Calculated properties

According to revTPSS, Pt2WS2Se4 [P3m1] (remark: doubtful: it includes the strain energy of another functional's geometry) has a ΔHf of -0.3 eV/atom.
At the hybrid DFT (HSE06) level, Mo4TaN5 [Amm2] shows a ΔHf of -0.5 eV/atom.
At the PET-MAD-S 1.6 (machine-learned potential) level, TiYN2 [R-3m] shows a ΔHf of -1.9 eV/atom.
At the DFT (PBEsol) level, AlAuTi [I4mm] shows a ΔHf of -0.5 eV/atom.
According to DFT (PBEsol), CoRuSc4 [I422] has a ΔHf of -0.3 eV/atom.
According to SevenNet-0+D3(BJ) (machine-learned potential), BiSbSTe2 [Cm] has a ΔHf of -0.3 eV/atom.
At the PBEsol+D3(BJ) level, corundum-type Ga2O3 (remark: doubtful: it includes the strain energy of another functional's geometry) shows a ΔHf of -2.0 eV/atom. Experiment gives Ga2O3 (C2/m) a formation enthalpy of -1089 kJ/mol, or -2.258 eV/atom (298 K, Kubaschewski thermochemical tables).
At the PET-OMAD-S (machine-learned potential) level, Cd4As3P5 [P2] shows a ΔHf of -0.1 eV/atom.
According to DFT (PBEsol), ZnCaGe [P6_3/mmc] has a ΔHf of -0.6 eV/atom.
According to hybrid DFT (HSE06), Au3Si [Cmmm] (remark: doubtful: it includes the strain energy of another functional's geometry) has a ΔHf of 0.2 eV/atom.
At the DFT (PBEsol) level, ZrIrAl [P63/mmc] shows a ΔHf of -0.7 eV/atom.
According to hybrid DFT (HSE06), Ta2N [P6_3/mmc] has a ΔHf of -0.8 eV/atom. Experimentally, Ta2N (phase not stated) has a formation enthalpy of -65.2 kcal/mol (298 K).
At the MACE-MPA-0 (machine-learned potential) level, Ca3Al4Zn2 [P-62m] shows a ΔHf of -0.3 eV/atom.
According to DFT (r2SCAN), K2RbNaOI2 [I4mm] has a ΔHf of -1.5 eV/atom.
According to DFT (r2SCAN), InGa3AlSb5 [R3m] has a ΔHf of -0.2 eV/atom.
At the DFT (PBEsol) level, PdYAs [P6_3mc] shows a ΔHf of -1.2 eV/atom.
According to WC, Zr2MoAu [P4/mmm] has a ΔHf of -0.4 eV/atom.
According to optB88-vdW, InNbTi2 [P4/mmm] (remark: doubtful: it includes the strain energy of another functional's geometry) has a ΔHf of -0.1 eV/atom.
According to r2SCAN+D4, Be4Se3O [P-43m] has a ΔHf of -1.2 eV/atom.
At the PET-OMat-S (machine-learned potential) level, ordered Sn0.125Ge0.875 [R3] shows a ΔHf of 0.1 eV/atom.
According to PET-OMat-S (machine-learned potential), Cu7Ag [Fm-3m] has a ΔHf of 0.1 eV/atom.
At the DFT (PBEsol) level, Ti2CaO5 [Pmmn] shows a ΔHf of -3.2 eV/atom.
According to AM05, BiHgOSe [C2] (remark: doubtful: it includes the strain energy of another functional's geometry) has a ΔHf of -0.6 eV/atom.
At the DFT (r2SCAN) level, GaScZnSe3Te [P1] shows a ΔHf of -1.0 eV/atom.